SOGGA predicts that ZrTiSiGeTe2 (No. 25) has a volume of 19.2 Å³/atom. r²SCAN gives ordered GaTe0.5S2.5 (No. 1) (remark: doubtful: two programs disagree under PBEsol) a volume of 26.4 Å³/atom. HSE06 gives V6CrGa (No. 200) a volume of 12.9 Å³/atom. PBEsol+D3(BJ) predicts that cubic antiperovskite Na3TeH has a volume of 19.5 Å³/atom. r²SCAN predicts that Si2CGe (Pmc21) has a volume of 15.0 Å³/atom. GGA-PBEsol gives Mg4In3Ga2 (C2/m) a volume of 21.2 Å³/atom. r²SCAN gives SrCaIrRh3 (No. 160) a volume of 18.4 Å³/atom. GGA-PBEsol gives SrYAu2Zn2 (C2/m) a volume of 22.2 Å³/atom. MACE-MPA-0 (machine-learned potential) gives WMo2Cr (No. 216) a volume of 14.8 Å³/atom. r²SCAN predicts that Rb2RhF6 (No. 164) has a volume of 16.1 Å³/atom. r²SCAN gives CrMoPt6 (No. 187) a volume of 15.1 Å³/atom. HSE06 predicts that LiCuAlGaSe4 (I-4) has a volume of 22.4 Å³/atom. GGA-PBEsol predicts that Co2V2O7 (cobalt(II) pyrovanadate) (No. 12) has a volume of 11.4 Å³/atom. When Co2V2O7 (P21/c) is measured, the volume is 11.71 Å³/atom (diffraction). r²SCAN predicts that PbTe (lead(II) telluride) (No. 194) has a volume of 35.5 Å³/atom. Measurements on PbTe (Fm-3m) find a volume of 29.18 Å³/atom (diffraction). GGA-PBEsol gives Pt3Ge2Si2 (No. 12) a volume of 16.4 Å³/atom. PET-OMat-S (machine-learned potential) gives Ta4FePt (P4/mcc) a volume of 16.8 Å³/atom. PET-OMAD-S (machine-learned potential) predicts that NbW3Mo6 (No. 11) has a volume of 15.6 Å³/atom. optB88-vdW gives BaRh3Ge2 (No. 191) a volume of 19.2 Å³/atom. PET-OMat-S (machine-learned potential) gives Sb2Se3 (antimony(III) selenide) (No. 11) a volume of 30.7 Å³/atom. In the lab, Sb2Se3 (Pnma) shows a volume of 27.09 Å³/atom (diffraction). GGA-PBEsol predicts that Co2GaGe2 (P-3m1) has a volume of 13.4 Å³/atom. BEEF-vdW predicts that Ag3ScAl2O6 (No. 12) has a volume of 12.4 Å³/atom. PET-OMat-S+D3(BJ) (machine-learned potential) predicts that ordered Al2Se1.5S1.5 (No. 8) has a volume of 20.9 Å³/atom. GGA-PBEsol gives Hf2Zr2CoRuSi4 (No. 8) a volume of 16.0 Å³/atom. r²SCAN predicts that Y4BiS3 (No. 65) has a volume of 23.7 Å³/atom.